Calculated properties

MnSbF8 [C2/c] (double counting: following, kelvin: 600) was studied in PBEsol+DMFT at 600 K, where its DMFT magnetic-ion character of the band-edge states (lesser of the two edge values, 0 if there is no gap or a broad band defines it) equals 51 %.
Within r2SCAN meta-GGA, tetragonal MoTcRuZn [P4/nmm] is found to have a magnetization M of 0.0 Bohr magnetons per atom.
K6O(CO3)2 [R-3] was studied in r2SCAN meta-GGA, where its mean atomic volume equals 17 Å³ per atom.
Within r2SCAN meta-GGA, hexagonal Zr2Fe3Au [P63/mmc] is found to have a maximum local moment m_max of 2.69 μB, a magnetic polarization J of 0.00 T, an absolute DOS spin polarization at E_F of 0.0 % and an E(lowest non-FM order) − E(FM) of -23 meV per magnetic atom.
wolframite-type FeVO4 [P2/c] was studied in r2SCAN+U, where its mean atomic volume equals 10 Å³ per atom. As measured, FeVO4 (Cmcm) has a volume of 11.86 Å³/atom (diffraction).
orthorhombic CuNCl [Pbam] was studied in r2SCAN+rVV10, where its calculated smallest direct gap equals 1.57 eV.
orthorhombic Fr2CdSnPo4 [Fddd] was studied in r2SCAN+rVV10, where its mean atomic volume equals 45 Å³ per atom.
monoclinic V2O5 [P21/m] was studied in r2SCAN+rVV10, where its shear modulus of elasticity equals 24 GPa and its modulus of elasticity equals 60 GPa.
Within HSE06 hybrid DFT, K2AlF5 [P4/mmm] is found to have a calculated smallest direct gap of 8.71 eV.
Within r2SCAN+U, Tl3MnCl5 [P63/mcm] is found to have a mean atomic volume of 27 Å³ per atom.
Within HSEsol, LiCaGeSe3 [P-31m] is found to have a ΔH_f of -1.2 eV/atom.
Within HSE06 hybrid DFT, tetragonal NaTl3Se4 [I422] is found to have a calculated band-gap energy of 1.7 eV.
Mo3Se2S4 [Cmcm] was studied in r2SCAN meta-GGA, where its magnetization M equals 0.0 Bohr magnetons per atom.
orthorhombic Ti2Ru2Rh4B [Imm2] was studied in r2SCAN meta-GGA, where its magnetization M equals 0.0 Bohr magnetons per atom.
CsInO2 [P4/nmm] was studied in r2SCAN+rVV10, where its calculated band-gap energy equals 1.3 eV.
Within r2SCAN+rVV10, CdI2-type MgI2 [P-3m1] is found to have a density ρ of 4.49 g cm⁻³, a signed distance to the hull of all other phases (positive above) of -654 meV per atom and a cohesive energy (E_coh) of 2.80 eV/atom. Experiment gives MgI2 (P-3m1) a density of 4.43 g/cm³ (298 K) and a cohesive energy of 2.52 eV per atom (heats of formation).